Calculated properties

1. MgHgCl4, sheet: MS2 calculated E_gap 3.32 eV
2. MoP (space group P63/mmc): LDA (VWN) calculated E_gap 0.00 eV; vs expt.: MoP (P-6m2): band gap = 0 eV (a metal, no gap)
3. Al3P2As (space group Imm2, #44): PBEsol calculated E_gap 1.34 eV
4. ordered Mg0.25Cd0.25Zn0.5O (space group P3m1, #156): HSE06 calculated E_gap 1.85 eV
5. Ga2SiO5 (space group Pnnm, #58), +1% equibiaxial strain in (010): PBE calculated E_gap 3.07 eV
6. ordered Sc2Se1.5Te1.5, freestanding sheet: r2SCAN calculated E_gap 0.81 eV
7. KF (space group Fm-3m), at 10 GPa: rSCAN calculated E_gap 7.88 eV; vs expt.: KF (Fm-3m) at ambient pressure: band gap = 10.8 eV
8. ordered LiTa0.5Nb0.5O3 (space group C2, #5), uniaxial strain ε = +1% along [010]: HSE06@PBE calculated E_gap 5.76 eV
9. rutile GeO2 (space group P42/mnm, #136): HSE06@PBE calculated E_gap 2.95 eV; vs expt.: band gap = 4.68 eV (rutile)
10. SnBi2PbO6 (space group R3, #146), -1% equibiaxial strain in (10-10): RPBE calculated E_gap 2.15 eV
11. GaSr2SbO6 (space group Fm-3m, #225), +1% equibiaxial strain in (110): HSE06@PBE calculated E_gap 2.61 eV; vs expt.: unstrained GaSr2SbO6 (I4/m): band gap = 3.52 eV (powder, 295 K, diffuse reflectance)
12. Cu6SbAsSe8 (space group Amm2, #38), +1.5% (001) biaxial strain, out-of-plane dimension fixed: PBEsol calculated E_gap 0.00 eV
13. ordered Hf0.25Ti0.25Zr0.5O2 (space group P-1, #2): HSE06 calculated E_gap 4.04 eV
14. ordered GaSe0.5S0.5 (space group R3m, #160): PBEsol+D3(BJ) calculated E_gap 0.99 eV
15. Ga3Al2As5 (space group R3m): HSE06 calculated E_gap 1.76 eV; vs expt.: Al0.40Ga0.60As (alloy, F-43m): band gap = 1.92 eV (film, 296 K, band-edge photoluminescence peak energy, composition by AES)
16. GaIn2P3 (space group I-4m2, #119): PBE calculated E_gap 0.62 eV